Compound; Space group; System; measured; Functional; Remark; Result
V2GeC MAX phase; -; -; -; PET-OMat-S (machine-learned potential); without LO-TO splitting; top zone-centre optical mode 650 cm^-1
Mg4Te5O3; R3; -; -; PBEsol; -; volume 19.8 Å³/atom
Mn5Fe; P-62m; -; -; PBEsol; -; "C33 597.8 GPa; C44 151.4 GPa; Hill-averaged Poisson ratio 0.293; longitudinal wave speed c_L in a polycrystal 7.595 km/s; transverse sound velocity v_t of the polycrystalline aggregate 4.112 km/s; θ_D from the mean sound velocity 629.4 K"
hexagonal MnCoGe; -; -; saturation moment per atom = 0.9 μB (Ni2In type); LDA; -; total magnetic moment per atom 0.99 μB per atom
Rb4CdP2; R-3m; -; -; HSE06; -; "C13 7.09 GPa; C33 36.20 GPa; C44 4.94 GPa; Hill-averaged Poisson ratio 0.295; longitudinal wave speed c_L in a polycrystal 2.872 km/s; transverse sound velocity v_t of the polycrystalline aggregate 1.550 km/s"
anatase TiO2; -; -; highest zone-centre phonon = 639 cm⁻¹ (anatase, powder, Raman); HSE06+D3(BJ); without LO-TO splitting; top zone-centre optical mode 656 cm^-1
BaSr2NiO4; C2/c; -; -; HSE06; -; formation energy -2.31 eV/atom
BeZn4Se5; R3m; -; -; PET-OMAD-S (machine-learned potential); -; formation energy -0.68 eV/atom
TiWZn4; P4/mmm; -; -; PBEsol; -; volume 14.2 Å³/atom
ZrSi2O6; P-31m; -; -; r²SCAN; -; formation energy -3.16 eV/atom
ordered AlP0.75As0.25; R3m; -0.5% biaxial strain in the (0001) plane; -; r²SCAN; without LO-TO splitting; top zone-centre optical mode 469 cm^-1
ordered Mg0.25Zn0.75O; P-43m; at 6 GPa; Mg0.25Zn0.75O (alloy, P63mc): band gap = 3.83 eV (film, optical absorption); PBEsol; -; theoretical energy band gap 1.33 eV
CoPdCu2In; P3m1; on the lattice of CoPdAu2In; -; AM05; -; total magnetic moment per atom 0.39 μB per atom
ordered PdIn0.5Al0.5; P63/mmc; -; -; PBEsol; -; volume 16.6 Å³/atom
HgAsAlSeTe3; P1; -; -; r²SCAN; -; volume 32.4 Å³/atom
Fe2Ni3Pd; P4/mmm; -; -; LDA; -; "density of states within about 0.2 eV of the Fermi energy 0.942 states/eV per atom; degree of spin polarisation around E_F -51.12 %; largest single-site spin moment (m_max) 2.550 μ_B"